Computed values

Within DFT (PBEsol), In2GaAl2P5 (R3m) is found to have a wavenumber of the lowest-lying optical phonon at the Brillouin zone centre (negative if imaginary) of 42.20 1/cm.
LiO8P2V2 (P21) was studied in r2SCAN meta-GGA, where its magnetization M equals 0.4 μB/atom.
Within DFT (PBE), Cu4SnP4 (P-43m) is found to have a density of states within about 0.2 eV of the Fermi energy of 0.501 states/eV per atom.
C2GeSi2Sn (Cm) (+1.5% strain along [010], no Poisson relaxation) was studied in r2SCAN meta-GGA, where its mean nearest-neighbour (NN) spacing equals 2.027 angstrom, its min. Ge–1NN distance equals 2.310 angstrom and its maximum first-shell bond length around germanium equals 2.551 angstrom.
Within PET-OMat-S (machine-learned potential), MgCd3S4 (Amm2) is found to have a volume per atom of 25 Å^3/atom.
Within DFT (PBE), AlGaInP3 (P3m1) (strained +1.5% in shear between [0001] and [11-20]) is found to have a wavenumber of the lowest-lying optical phonon at the Brillouin zone centre (negative if imaginary) of 59.27 1/cm.
Within PET-OMat-S (machine-learned potential), AuPSc (P-62m) (remark: without LO-TO splitting) is found to have a highest optical phonon frequency at Γ of 273 1/cm.
CuPt7 (Fm-3m) was studied in PET-OMat-S (machine-learned potential), where its volume per atom equals 15 Å^3/atom. Experiment gives it a volume of 14.77 Å³/atom (diffraction).
Within SevenNet-l3i5 (machine-learned potential), Al2Bi3O9Ti (P4/mmm) is found to have a wavenumber of the lowest-lying optical phonon at the Brillouin zone centre (negative if imaginary) of -124.2 1/cm.
Within PBE+D3(BJ), Cl4CuGa (P2/m) is found to have a mean distance between the gallium site and the 6 closest atoms of 2.412 angstrom.
Sr3PbO (Pm-3m) (on the lattice of Ba3PbO) was studied in DFT (PBEsol), where its mean nearest-neighbour (NN) spacing equals 2.951 angstrom and its mean distance between the strontium site and the 2 closest atoms equals 2.725 angstrom.
WMo3Te8 (Pmm2) was studied in DFT-LDA (remark: doubtful), where its harmonic mean of the directional hole effective masses equals 1.287 m0.
MoN2Ti (P4/mmm) was studied in DFT (PBEsol), where its volume per atom equals 10 Å^3/atom.
CuInMn2Te4 (I-42m) was studied in DFT (PBEsol), where its magnetization M equals 0.0 μB/atom.
Within DFT (PBEsol), Co7Ge6Sc4 (Im-3m) (+0.8% uniaxial deformation along [111]) is found to have a density of states within about 0.4 eV of the Fermi energy of 0.591 states/eV per atom.
S4Se4TiV3 (P-6m2) was studied in PBE+D3(BJ), where its density of states within about 0.4 eV of the Fermi energy equals 0.460 states/eV per atom, its spin polarization near the Fermi level equals -4.11 % and its largest local spin magnetic moment μ_spin equals 0.823 μB.
Ga3InP4 (Amm2) (at the lattice parameters of InGa3As4) was studied in SevenNet-0 (machine-learned potential), where its wavenumber of the lowest-lying optical phonon at the Brillouin zone centre (negative if imaginary) equals 75.93 1/cm.
ReMoO6 (P4212) (-2% biaxial strain in the (100) plane) was studied in DFT (PBEsol), where its density of states within about 0.4 eV of the Fermi energy equals 0.152 states/eV per atom, its energy relative to the unstrained structure equals 11.00 meV per atom and its mean biaxial stress (tension positive) equals -6.932 GPa.
Within DFT-LDA, CuIn2 (Immm) (remark: doubtful: it relaxed to a cell whose proportions differ from the given one's by over 8%) is found to have a volume per atom of 19 Å^3/atom.
Hf2O6Zr (I4/mmm) (external pressure of 12 GPa) was studied in HSE06@PBE, where its calculated direct gap Eg,dir equals 5.638 eV.
Within DFT (PBE), β-FeB (Pnma) (-1.2% biaxial strain in the (001) plane) is found to have a lattice parameter a of 5.345 angstrom, a unit-cell parameter b of 2.911 angstrom, a lattice parameter c of 4.035 angstrom, a mass density of 7.053 g/cm³, a mean nearest-neighbour (NN) spacing of 1.951 angstrom and a min. B–1NN distance of 1.783 angstrom. In experiments on FeB (Pnma), a = 5.505 Å (powder XRD, on the paper's own axes). In experiments on unstrained FeB (Pnma), the density is 6.75 g/cm³.
Ru2CoPdSi8 (P2/m) was studied in DFT (PBE), where its calculated band-gap energy equals 0.0 eV.
Within DFT (PBEsol), Co2Ir (C2/c) is found to have a density of states within about 0.2 eV of the Fermi energy of 1.327 states/eV per atom, a spin polarization near the Fermi level of 1.17 % and a largest local spin magnetic moment μ_spin of 1.576 μB.
MoO12W3 (P4) was studied in DFT (PBEsol), where its volume per atom equals 14 Å^3/atom.
Within PBE+D3(BJ), hafnium silicon telluride (HfSiTe) (P4/nmm) (-1.5% uniaxial deformation along [110]) is found to have a density of states within about 0.2 eV of the Fermi energy of 0.193 states/eV per atom, an energy relative to the unstrained structure of 2.801 meV per atom and a stress along the uniaxial loading direction (positive for tension) of -2.894 GPa.
GaN6Sc4Y (C2) was studied in r2SCAN meta-GGA, where its formation energy equals -1.7 eV atom⁻¹.
Within PET-OMAD-S (machine-learned potential), TaNbC2 (P-6m2) (at 10 GPa) is found to have a wavenumber of the lowest-lying optical phonon at the Brillouin zone centre (negative if imaginary) of 177.3 1/cm.
Within DFT (PBEsol), AlIn2N3 (Imm2) (-3.6% uniaxial deformation along [001]) is found to have a wavenumber of the lowest-lying optical phonon at the Brillouin zone centre (negative if imaginary) of 113.0 1/cm.
Within rSCAN, cubic double perovskite strontium chromium rhenium oxide (remark: doubtful) is found to have a density of states within about 0.2 eV of the Fermi energy of 0.524 states/eV per atom.
Within DFT (PBEsol), N2TiZr (P4/mmm) (-1% uniaxial deformation along [001]) is found to have a density of states within about 0.2 eV of the Fermi energy of 0.394 states/eV per atom, an average electron speed at the Fermi level of 7.697 10⁵ m/s, an energy relative to the unstrained structure of 2.190 meV per atom and a stress along the uniaxial loading direction (positive for tension) of -6.204 GPa.
η-AuSn4 (Ccce) was studied in SevenNet-0 (machine-learned potential), where its formation energy equals -0.1 eV atom⁻¹. Measurements on AuSn4 (η, Aea2) find a formation enthalpy of -38.7 kJ/mol (273 K).
CHfN2Ti2 (Immm) (ε_biax = -2.4% in the (100) plane, all other strains zero) was studied in DFT (PBEsol), where its mean nearest-neighbour (NN) spacing equals 2.127 angstrom, its min. N–1NN distance equals 2.125 angstrom and its maximum first-shell bond length around nitrogen equals 2.168 angstrom.